{"formula": "cubic rubidium manganese fluoride", "xc": "GGA-PBE", "volume per atom [Å³ per atom]": 15.8}
{"formula": "hexagonal LiCaP", "sg": "#189", "case": "-1% biaxial strain in the (0001) plane", "xc": "GGA-PBEsol", "volume per atom [Å³ per atom]": 18.6}
{"formula": "MoVB2", "sg": "I41md", "xc": "GGA-PBE", "volume per atom [Å³ per atom]": 9.8}
{"formula": "cubic sodium tetrathiotantalate", "sg": "#217", "xc": "r²SCAN", "volume per atom [Å³ per atom]": 22.8}
{"formula": "fluorite-type strontium chloride", "sg": "#225", "xc": "SevenNet-l3i5 (machine-learned potential)", "volume per atom [Å³ per atom]": 29.1, "experiment": "volume = 28.23 Å³/atom (diffraction)"}
{"formula": "orthorhombic barium metasilicate", "sg": "#38", "xc": "GGA-PBE", "volume per atom [Å³ per atom]": 13.9}
{"formula": "beta-cristobalite silica", "sg": "#122", "case": "+1% biaxial strain in the (001) plane", "xc": "LDA", "volume per atom [Å³ per atom]": 15.0, "experiment": "unstrained SiO2 (P3221): volume = 12.56 Å³/atom (diffraction)"}
{"formula": "HfTiGe2Si2", "sg": "F222", "case": "-3% uniaxial strain along [100]", "xc": "PET-OMat-S (machine-learned potential)", "volume per atom [Å³ per atom]": 15.9}
{"formula": "Mg3Mn4O7", "sg": "Immm", "case": "-2.4% biaxial strain in the (100) plane", "xc": "GGA-PBEsol", "volume per atom [Å³ per atom]": 9.7}
{"formula": "monoclinic NbTi3O8", "sg": "#12", "xc": "r²SCAN", "volume per atom [Å³ per atom]": 10.8}
{"formula": "zinc aluminate spinel", "case": "+1.5% biaxial strain in the (001) plane", "xc": "MACE-MPA-0 (machine-learned potential)", "volume per atom [Å³ per atom]": 9.9, "experiment": "unstrained ZnAl2O4 (Fd-3m): volume = 9.44 Å³/atom (diffraction)"}
{"formula": "tetragonal ordered Hf0.25Zr0.75S2", "sg": "#115", "case": "at 3 GPa", "xc": "GGA-PBEsol", "volume per atom [Å³ per atom]": 19.4}
{"formula": "trigonal ordered PtS0.75Se1.25", "sg": "#156", "xc": "r2SCAN+D3(BJ)", "volume per atom [Å³ per atom]": 20.2}
{"formula": "SnGeO2", "sg": "Cmc21", "case": "at 4 GPa", "xc": "LDA", "volume per atom [Å³ per atom]": 14.1}
{"formula": "rhombohedral ZrSiCSn", "sg": "#160", "xc": "rev-vdW-DF2", "volume per atom [Å³ per atom]": 17.6}
{"formula": "CoCu3", "sg": "Pmm2", "xc": "EAM (force field)", "volume per atom [Å³ per atom]": 11.8}
{"formula": "Pb3HfNb2O9", "sg": "Cmmm", "case": "+2% biaxial strain in the (100) plane", "xc": "PET-MAD-S 1.6 (machine-learned potential)", "volume per atom [Å³ per atom]": 13.9}
{"formula": "α-mercuric iodide", "sg": "#137", "case": "-1.2% biaxial strain in the (001) plane", "xc": "PET-OMAD-S+D3(BJ) (machine-learned potential)", "volume per atom [Å³ per atom]": 36.2, "experiment": "unstrained HgI2 (P42/nmc): volume = 39.46 Å³/atom (diffraction)"}
{"formula": "hexagonal K3In3Bi2", "sg": "#187", "xc": "GGA-PBEsol", "volume per atom [Å³ per atom]": 36.2}
{"formula": "rock-salt TiN", "sg": "Fm-3m", "xc": "GFN1-xTB (tight binding)", "volume per atom [Å³ per atom]": 9.2, "experiment": "volume = 9.49 Å³/atom (diffraction)"}
{"formula": "monoclinic ordered Sn0.5Si1.5GeC", "sg": "#8", "case": "-0.5% biaxial strain in the (001) plane", "xc": "GFN1-xTB (tight binding)", "volume per atom [Å³ per atom]": 16.8}
{"formula": "rhombohedral Hf3Ge3N8", "sg": "#146", "xc": "GGA-PBEsol", "volume per atom [Å³ per atom]": 13.3}
{"formula": "L12 Pd3Fe", "xc": "MEAM (force field)", "volume per atom [Å³ per atom]": 14.2}
{"formula": "monoclinic BaFe2Al2O7", "sg": "#15", "xc": "PBE+U", "volume per atom [Å³ per atom]": 15.2}
{"formula": "rhombohedral sodium lanthanum oxide", "sg": "#166", "xc": "GGA-PBEsol", "volume per atom [Å³ per atom]": 16.2}
{"formula": "hexagonal diamond tin", "xc": "LAK", "volume per atom [Å³ per atom]": 38.1, "experiment": "Sn (I41/amd): volume = 27.06 Å³/atom (298 K, diffraction)"}
{"formula": "ZrSSe", "sg": "C2/m", "xc": "PET-OMat-S+D3(BJ) (machine-learned potential)", "volume per atom [Å³ per atom]": 23.2}
{"formula": "rhombohedral ordered Sn0.5Ge0.5S", "sg": "#166", "xc": "MACE-MPA-0 (machine-learned potential)", "volume per atom [Å³ per atom]": 22.6}
{"formula": "cubic ordered Na0.5Li0.5Mn2S4", "sg": "#216", "case": "-0.5% biaxial strain in the (110) plane", "xc": "GGA-PBEsol", "volume per atom [Å³ per atom]": 17.3}
{"formula": "hexagonal tungsten mononitride", "sg": "#194", "case": "-1.5% biaxial strain in the (0001) plane", "xc": "GGA-PBE", "volume per atom [Å³ per atom]": 10.1, "experiment": "unstrained WN (P-6m2): volume = 10.23 Å³/atom (diffraction)"}
{"formula": "Cd3SSe2", "sg": "Cm", "xc": "Stillinger-Weber (force field)", "volume per atom [Å³ per atom]": 26.7}
{"formula": "ZrAg5Sn2", "sg": "Pmm2", "case": "+1% biaxial strain in the (100) plane", "xc": "GGA-PBEsol", "volume per atom [Å³ per atom]": 19.0}